Formula; Symmetry; Case; Method; Result; experimental value
Ra2ZnTeO6; Fm-3m; -; HISS; bulk modulus B 134 GPa; -
β-sodium disulfide; -; -; SOGGA11-X; volume 22.5 Å3/atom; NaS (R-3m): volume 26.23 Å³/atom (diffraction)
half-Heusler titanium cobalt antimonide; -; -3% uniaxial strain along [110], other dimensions held; r2SCAN-L; "energy relative to the unstrained structure 13.51 meV atom⁻¹; uniaxial stress (tension positive) -8.145 GPa"; -
TiAg; Pmma, no. 51; -; PBEsol; lowest q = 0 optical phonon frequency ν_opt (minus sign if imaginary) 92.84 1/cm; -
TiZr3Ga2; Fmm2, no. 42; -; LDA; density of electronic states g(E) within roughly 0.2 eV on either side of the Fermi level 1.031 states/eV per atom; -
SrCaAuAl; Amm2, no. 38; on the lattice of SrCaAuZn; r2SCAN; "density of electronic states g(E) within roughly 0.2 eV on either side of the Fermi level 0.792 states/eV per atom; avg. Fermi velocity v_F 4.292 10⁵ m/s; isotropically averaged Drude plasma energy 4.296 eV; ⟨ρλ⟩ (orientational average) 14.31 10⁻¹⁶ Ω m²"; -
BaB2SiS6; P1, no. 1; -; r2SCAN; static relative permittivity 10.0; -
Ruddlesden-Popper strontium orthotitanate; I4/mmm, no. 139; +1.5% biaxial strain in the (110) plane; r2SCAN; "lattice constant a 3.906 angstrom; lattice parameter c 12.80 angstrom; crystal density 4.883 g cm⁻³; avg. NN distance r_NN 2.135 angstrom; shortest Ti nearest-neighbour distance 1.953 angstrom; maximum distance from Ti to its first-shell neighbors 2.007 angstrom"; "unstrained Sr2TiO4 (I4/mmm): density 4.7 g/cm³; unstrained Sr2TiO4 (K2NiF4 type, I4/mmm): a = 3.88, c = 12.6 Å (X-ray diffraction)"